Simulation summary

Task: estimate the PET-OMAD-S+D3(BJ) (machine-learned potential) result for CuGaI4 (No. 10) (at 1.5 GPa).
Answer: atomic volume 26.4 Å^3/atom
In experiments on CuGaI4 (I-4) at ambient pressure, the volume is 35.91 Å³/atom (diffraction).

Q: What does GFN1-xTB (tight binding) give for 4H-SiC (P63mc) (started as P63mc (form 2))?
A: The theoretical smallest valence-to-conduction band gap at the same k-point is 3.118 eV.
When SiC (3C, F-43m) is measured, the smallest direct gap is 6.0 eV (298 K).